compound & symmetry & case & measured & method & remark & result \\
\hline
rhombohedral B2 Cr1 O6 Y1 & R-3, no. 148 & - & - & Slack's formula on r2SCAN+U's elastic constants & - & lattice thermal conductivity at 300 K by Slack's formula 10.16 W/(m K) \\
tetragonal Ge1 Sb1 Zr1 & P4/nmm, no. 129 & - & - & GGA-PBEsol & - & density 7.69 g/cm³; energy above competing phases 2 meV/atom; states at Fermi level 0.33 per eV per atom \\
NbTe2 & P63mc & - & NbTe2 (C2/m): volume = 26.20 Å³/atom (diffraction) & r2SCAN+D4 & - & volume 28.0 Å³/atom \\
trigonal I1 O6 Pb1 Rb1 & P312, no. 149 & - & - & HSE & - & calculated band gap 3.19 eV \\
cuprite copper(I) oxide & - & - & thermal conductivity = 5 W/(m K) (300 K) & Boltzmann equation in r2SCAN & - & share of the lattice thermal conductivity that is tunnelling between modes at 300 K by the Boltzmann equation in r2SCAN 5.74 %; ratio of the best direction's lattice thermal conductivity to the worst's at 300 K by the Boltzmann equation in r2SCAN 1.00; lattice thermal conductivity in r2SCAN at 300 K in the worst direction 3.86 W/(m K); mean width of the phonons, as a share of their frequency, at 300 K by the Boltzmann equation in r2SCAN 3.46 %; mean lattice thermal conductivity at 300 K by the Boltzmann equation in r2SCAN 3.86 W/(m K) \\
monoclinic Cu2 S1 Si1 Te3 Zn1 (001) surface & Cm, no. 8 & - & - & r2SCAN+rVV10 & - & surface energy 0.54 J/m2 \\
monoclinic Au1 Ba2 Ir1 & P21/m, no. 11 & - & - & r²SCAN & - & volume 32.6 Å³/atom \\
hexagonal Al3 Ge3 Y1 & P63mc, no. 186 & - & - & r²SCAN & - & net magnetic moment 0.00 μB/atom \\
orthorhombic Cs1 Cu1 O2 & Cmcm, no. 63 & - & - & r2SCAN, from the elastic constants & - & longitudinal sound speed of a polycrystal 3.48 km/s; shear sound speed of a polycrystal 1.73 km/s; Debye temperature from the elastic constants 178 K \\
orthorhombic P1 Sc1 V1 & Pnma, no. 62 & - & - & r²SCAN & - & highest vibration at Γ, without the longitudinal shift 385 cm⁻¹; lowest optical vibration 166 cm⁻¹; root-mean-square frequency of the vibrations 276.9 cm⁻¹ \\
hexagonal Au1 C3 Hf2 Zr2 & P63/mmc, no. 194 & - & - & r2SCAN, for the best-conducting or the mean polarisation & above a zero of ε1 at 0.91 eV that is too damped to count & energy of the lowest plasmon for the best-conducting or the mean polarisation 15.76 eV \\
Mg2HgF6 & P-31m & - & - & DD-r2SCANH with spin-orbit coupling & - & calculated band gap 8.01 eV \\
PbGe4O9 & C2 & - & PbGe4O9 (otjisumeite): density = 5.77 g/cm³ (single crystal, calculated from X-ray cell) & r²SCAN & - & density 5.97 g/cm³; energy above competing phases 19 meV/atom; cohesive energy 4.87 eV/atom \\
rhombohedral In4 Li1 Pd3 & R-3m, no. 166 & - & - & r²SCAN & - & net magnetic moment 0.00 μB/atom \\
rhombohedral Hg1 S2 Sr1 (01-12) surface & R-3m, no. 166 & - & - & r²SCAN & - & surface energy 0.25 J/m2 \\
hawleyite (cadmium sulphide) & - & - & - & full matrix elements in PBEsol, on HSE06's bands & - & electron mobility from full matrix elements 470 cm²/(V s) \\
orthorhombic La1 Pd2 Te2 & Pnma, no. 62 & - & - & r²SCAN & - & bulk modulus 78 GPa \\
orthorhombic Ge1 Hf1 Te3 & Pnma, no. 62 & - & - & Boltzmann equation in r2SCAN+rVV10 & - & share of the lattice thermal conductivity that is tunnelling between modes at 300 K by the Boltzmann equation in r2SCAN 5.20 %; mean width of the phonons, as a share of their frequency, at 300 K by the Boltzmann equation in r2SCAN 2.23 % \\
stannite CZGS & - & gap: own, wavelength: 589, thickness: 500 & Cu2ZnGeS4 (I-4): refractive index = 2.65 (at 886 nm, variable-angle spectroscopic ellipsometry) & r2SCAN with independent particles and r2SCANh's gap, at long wavelengths & - & long-wave refractive index by independent particles 2.683; long-wave birefringence by independent particles 0.126 \\
monoclinic As1 Sc3 Te2 & C2/m, no. 12 & - & - & vdW-DF3-opt2 & - & calculated band gap 0.00 eV \\
cubic Re1 Ti1 W2 (331) surface & F-43m, no. 216 & - & - & r²SCAN & - & surface energy 3.50 J/m2 \\
orthorhombic Ni2 Sc2 Zn1 (112) surface & Immm, no. 71 & without spin polarization & - & r²SCAN & - & work function 3.79 eV \\
trigonal Mo1 S1 Te1 & P-3m1, no. 164 & - & - & r2SCAN+rVV10 & - & lattice thermal conductivity in its best direction at 300 K by the Boltzmann equation in r2SCAN 38.10 W/(m K) \\
CdAlSbS & R3m & - & - & HSE & - & calculated band gap 1.05 eV \\